LiSr2CuO4 (P4/mmm), cell parameters taken from LiSr2AgO4 by SevenNet-0 (machine-learned potential) -> lowest optical phonon at the zone centre (negative if imaginary) 79.70 cm⁻¹
Hf3Se2Te4 (P-3m1) by rVV10 -> lowest optical phonon at the zone centre (negative if imaginary) 17.99 cm⁻¹
LaTaO4 (I41/a) by r²SCAN+D3(BJ)-ATM -> lowest optical phonon at the zone centre (negative if imaginary) 64.78 cm⁻¹, mean electronic relative permittivity 4.167, long-wavelength refractive index (mean over directions) 2.041, birefringence (extraordinary less ordinary index) -0.035; vs lab value: LaTaO4 (monoclinic P21/c): electronic permittivity = 4.63 (ceramic, 300 K, infrared reflectivity fit)
In3Ga3SSe5 (Cm), +1% (001) biaxial strain by r²SCAN+D3(BJ) -> lowest optical phonon at the zone centre (negative if imaginary) 46.60 cm⁻¹